Calculated properties

formula, space group, case, lab value, functional, remark, result
In₃AsSb₂, #119, "(100) surface, t_film = 9.0 Å", -, PET-OMat-S (machine-learned potential), -, specific surface energy 0.37 J/m²
B20 NiSi, P213, "(001) surface, 4.5 Å film", -, GGA-PBEsol, -, electronic density of states near the Fermi level (within about 0.2 eV) 0.403 states/eV per atom
RbMg₂AsSe, #119, "neutral vacant As site (Va_As), 25-atom supercell, -1% in-plane biaxial strain, (001)-oriented in the ordered crystal's frame, pure-element reservoirs", -, GGA-PBE, doubtful: it includes the strain energy of another functional's geometry, E_form 2.57 eV
Hf₃CN₂, #164, -, -, GGA-PBE, -, cell parameter a 3.238 Å; cell parameter along the c axis 7.913 Å; mass density 13.30 g/cm³; mean NN distance 2.269 Å; minimum distance between any two atoms 2.263 Å
Cu₅Zn, #164, -, -, GGA-PBE, -, electronic density of states near the Fermi level (within about 0.2 eV) 0.295 states/eV per atom
TiSi, -, "(010) film, about 10 Å thick", -, GGA-PBE, -, vacuum work function 3.65 eV
IrSi₂, #225, "(111) surface, t_film = 13.1 Å", -, DFT-LDA, -, theoretical electronic band gap 0.00 eV
2H-MoTe₂, -, "free-standing 2D crystal, thickness of 2 layers", "MoTe2 (P63/mmc): electron affinity = 4.14 eV (film, 5.6 nm, UPS valence edge combined with the Tauc gap)", DFT-LDA, -, EA 4.14 eV
GaAl₅N₆, #156, "Ge at the Al position (Ge_Al) (site 3 of 5), 1/20 substitution", -, MACE-MPA-0 (machine-learned potential), -, substitution energy E_sub 3.07 eV
PtNiSi₂, #99, "(110) surface, t_film = 9.2 Å", -, GGA-PBEsol, "doubtful: the cells may differ in a second way, such as a distortion that only some of them made, so their differences needn't come from the stated change", electronic density of states near the Fermi level (within about 0.2 eV) 0.214 states/eV per atom
LaYRu6B4, P6/mmm, -, -, MACE-MPA-0 (machine-learned potential), -, incompressibility 180 GPa
MgZn₃O₄, #44, "(100) surface, t_film = 3.5 Å", -, rigid-ion Morse (force field), -, specific surface energy 1.12 J/m²
GaSb, -, "neutral antisite Sb on the Ga sublattice (Sb_Ga), calculated in a cell of 32 atoms", -, PBE0, -, maximum local spin moment 0.000 μB
Mo₂S₃Se, #164, "I at the Se position (I_Se), 1/6 substitution", -, DFT-LDA, doubtful, net magnetic moment of the simulation cell (spin only) 0.250 μB; maximum local spin moment 0.039 μB
ZrSSe, -, free-standing 2D crystal, -, HSE, doubtful, EA 4.88 eV
MgZnSSe, P3m1, "(11-20) surface, 8.1 Å film", -, PBE+U, -, theoretical electronic band gap 2.70 eV
VCoNiSi₃, #160, "(112̄0) surface, t_film = 7.6 Å", -, GGA-PBEsol, -, vacuum work function 4.72 eV
Ta2O5, Cmmm, "(110) surface, 3.7 Å film", -, DFT-LDA, -, E_vac − E_VBM 7.05 eV
CsCdI₂Br, #123, -, -, GGA-PBEsol, -, max. Γ phonon freq. (computed cell) 147.0 cm-1
1T-TaS2, P-3m1, -, -, DFT-LDA, -, electronic density of states near the Fermi level (within about 0.4 eV) 0.461 states/eV per atom
RbInS2, I-42d, "(110) surface, 5.2 Å film", -, HSE06@PBE, -, theoretical smallest direct gap 3.655 eV
epsilon-TaN, #189, "Zr at the Ta position (Zr_Ta) (3-fold site), 1/18 substitution", -, GGA-PBEsol, -, substitution energy E_sub -0.89 eV
W₂Ta₂S₃Te₄Se, #156, -, -, rVV10, -, mass density 8.389 g/cm³; mean NN distance 2.639 Å; cell parameter a 3.461 Å; cell parameter along the c axis 27.00 Å; average nearest-neighbor distance around Se (CN = 3) 2.584 Å; average nearest-neighbor distance around Te (CN = 3) 2.802 Å
YAl₂N₃, #36, "(110) surface, t_film = 10.0 Å", -, GGA-PBE, -, theoretical electronic band gap 2.09 eV